{"formula": "cubic diamond (C)", "case": "-1.2% biaxial strain in the (110) plane", "xc": "PET-OMAD-S (machine-learned potential)", "volume [Å³ per atom]": 5.5, "measured": "unstrained C (Fd-3m): volume 5.67 Å³/atom (303 K, diffraction)"}
{"formula": "VS2 (vanadium sulfide)", "sg": "#166", "case": "+0.8% biaxial strain in the (0001) plane", "xc": "TM", "density of states within about 0.2 eV of the Fermi level [states/eV per atom]": 0.452, "mean Fermi velocity [10⁵ m/s]": 3.559, "spin polarisation near the Fermi level [%]": 1.42, "largest spin moment on one atom [μB]": 0.637}
{"formula": "TiTaNbIr intermetallic", "sg": "#216", "case": "-1.5% biaxial strain in the (001) plane", "xc": "r2SCAN+SOC", "volume [Å³ per atom]": 15.9}
{"formula": "SiC", "sg": "#58", "xc": "DFT (PBEsol)", "volume [Å³ per atom]": 10.8, "measured": "SiC (R3m): volume 10.36 Å³/atom (diffraction)"}
{"formula": "AlZn3", "sg": "R-3m", "case": "-3% biaxial strain in the (0001) plane", "xc": "DFT (r2SCAN)", "volume [Å³ per atom]": 14.8}
{"formula": "Hf3N2 (hafnium nitride)", "sg": "#160", "xc": "DFT (PBEsol)", "energy of formation [eV per atom]": -1.48}
{"formula": "AgSn2", "sg": "Pnnm", "xc": "HISS+SOC", "density of states within about 0.2 eV of the Fermi level [states/eV per atom]": 0.324}
{"formula": "Cs2NaAsBr6", "sg": "#225", "xc": "WC", "volume [Å³ per atom]": 32.6}
{"formula": "Cu3Al5 intermetallic", "sg": "#187", "xc": "DFT (r2SCAN)", "resistivity from phonons at 300 K (in the basal plane) [μΩ cm]": 7.386, "resistivity from phonons at 300 K (along c) [μΩ cm]": 10.77, "electron-phonon coupling constant λ": 0.291, "electrons' mean free path at 300 K [nm]": 16.80}
{"formula": "InAl5GaP4Sb3", "sg": "Cm", "xc": "PET-OMat-S+D3(BJ) (machine-learned potential)", "energy of formation [eV per atom]": -0.25}
{"formula": "Ba2PbF6 (barium lead fluoride)", "sg": "#71", "case": "-0.8% biaxial strain in the (010) plane", "xc": "hybrid DFT (HSE06)", "longest distance from Pb to its first shell of neighbours [Å]": 2.609, "strain normal to the (010) plane [%]": 0.726}
{"formula": "LiIrTe2 (lithium iridium telluride)", "sg": "#164", "case": "+4.5% shear strain between [11-20] and [1-100]", "xc": "PET-OMAD-S (machine-learned potential)", "lowest optical phonon at the zone centre (negative if imaginary) [cm⁻¹]": 141.6}
{"formula": "MgYIr2Ga2 intermetallic", "sg": "#164", "case": "+1% biaxial strain in the (0001) plane", "xc": "r2SCAN+D3(BJ)-ATM+SOC", "volume [Å³ per atom]": 17.6}
{"formula": "Ba3As2 (barium arsenide)", "sg": "#164", "xc": "BEEF-vdW", "energy of formation [eV per atom]": -1.11}
{"formula": "FeTaO4 (iron tantalum oxide)", "sg": "#22", "xc": "PBEsol+DMFT", "calculated band gap [eV]": 1.34}
{"formula": "Au3Sn6BiSb2 (gold tin bismuth antimonide)", "sg": "#12", "xc": "PET-OMat-S (machine-learned potential)", "volume [Å³ per atom]": 26.9}